DFT results

BaPdGe3 in I4mm by MS0 → volume 21.4 A^3/atom
Hf₂ZrS₆ in Cm, No. 8 by r²SCAN → mean Zr–neighbor distance (6 nearest neighbors) 2.563 Å, mean Hf–neighbor distance (6 nearest neighbors) 2.540 Å
Ti2VSi2Ge in Cmmm by HSE06 → DOS within ~0.2 eV of EF 0.395 states/eV per atom
SnPbGe2Si8 in P1, -1.2% biaxial strain in the (010) plane by PBEsol (remark: doubtful: the gap is so narrow that the bands may be crossed or inverted) → theoretical band gap Eg 0.07 eV
BaSeBr in Immm, No. 71 by r2SCAN+rVV10 → theoretical band gap Eg 1.90 eV
InGa₂AlSbAs₃ in Amm2, No. 38 by PBEsol → volume 25.5 A^3/atom
W₂HfSi₂C₅ in P3m1, No. 156, in the unit cell of W₂TiSi₂C₅ by PBEsol → DOS within ~0.2 eV of EF 0.516 states/eV per atom
HfGeS in P4/nmm by LDA → volume 16.5 A^3/atom; vs experimental value: volume = 17.25 Å³/atom (diffraction)
Mg₅SSe₄ in R3m, No. 160 by HSE06 → me* 0.22 m_0
Pb₃MgSnTe₅ in R3m, No. 160 by B3LYP (remark: doubtful: this method may have relaxed the cell to another structure than the given one) → theoretical band gap Eg 1.73 eV
Ti₃Pt₃Ge₂Si in I-4m2, No. 119 by TASK → theoretical Eg^dir 1.446 eV
AgCu in P63/mmc by r²SCAN → basal-plane ρλ 13.69 10⁻¹⁶ Ω m², c-axis resistivity scaling figure of merit (ρ0λ) 10.25 10⁻¹⁶ Ω m²
TaNbN in P31m by r²SCAN → formation energy from the elements -1.05 eV atom⁻¹
LaCo₂Ge₂ in I4/mmm, No. 139, in the unit cell of LaAu₂Ge₂ by HISS → net magnetization 0.70 Bohr magnetons per atom
Ag₂IrCuAl₂ in F222, No. 22 by r2SCAN+SOC (remark: doubtful: this method may have relaxed the cell to another structure than the given one) → volume 17.5 A^3/atom
AgPbSb in F-43m, No. 216 by PBEsol → mass density 9.095 g/cm^3, mean distance to the closest neighbouring atom 2.959 Å, cell length a 6.833 Å, average Pb-site bond length (4 nearest neighbors) 2.959 Å
ZnHgSeTe in P3m1, No. 156, -3% (001) biaxial strain by r²SCAN → lowest q = 0 optical phonon frequency ν_opt (minus sign if imaginary) 18.99 1/cm
YTaAs in I4/mmm, No. 139, +2.25% (001) biaxial strain by MS-B86bl → volume 21.0 A^3/atom
Li₃SbSe₄ in I-42m, No. 121, in the unit cell of Li₃SbS₄ by B1WC → theoretical Eg^dir 2.520 eV
BaSr3Mg2As4 in Cm by r2SCAN+D3(BJ) (remark: doubtful: it includes the strain energy of another functional's geometry) → formation energy from the elements -1.27 eV atom⁻¹
wurtzite beryllium sulphide by PBEsol on HSE06 bands + SOC → 300 K electron mobility along the crystallographic c-axis 732.3 cm²/Vs, directionally averaged hole mobility at room temperature 148.1 cm²/Vs, basal-plane hole mobility at room temperature 168.9 cm²/Vs, hole drift mobility μp (∥ c, T = 300 K) 106.4 cm²/Vs
Pb₂SnZnTe₄ in Pm, No. 6 by MACE-MPA-0 (machine-learned potential) → volume 39.5 A^3/atom
Ta₃Nb₅ in P4/mmm, No. 123 by PET-MAD-S 1.6 (machine-learned potential) → lowest q = 0 optical phonon frequency ν_opt (minus sign if imaginary) 35.55 1/cm
Hf₂Pd₃Ag in P4mm, No. 99 by BEEF-vdW → volume 17.8 A^3/atom
Rb₃LuCl₆ in R-3, No. 148 by r²SCAN → me* 0.47 m_0
YScCS in P6₃mc, No. 186 by PBEsol (remark: without LO-TO splitting) → ω_max(Γ) 568 1/cm
WRu2Ga in P4/mmm by PET-OMat-S (machine-learned potential) → single-crystal elastic constant C44 131.2 GPa, νH 0.331, polycrystalline P-wave velocity 5.347 km s⁻¹, polycrystalline shear wave velocity 2.687 km s⁻¹, θD from elastic constants 368.8 K
BaRhAu₂ in R-3m, No. 166 by HSE06 → theoretical band gap Eg 0.00 eV
Na₃Ba₂CaP₂Sb in Amm2, No. 38 by TASK → directional harmonic mean hole mass ⟨1/mh*⟩⁻¹ 0.562 m_0
WMoC in P-3m1, No. 164 by HSE06 → formation energy from the elements -0.03 eV atom⁻¹
HfWSi in Ima2, No. 46 by PBEsol → formation energy from the elements -0.48 eV atom⁻¹
HgZn₅S₄Te₂ in Cm, No. 8 by PET-MAD-S 1.6 (machine-learned potential) → volume 23.4 A^3/atom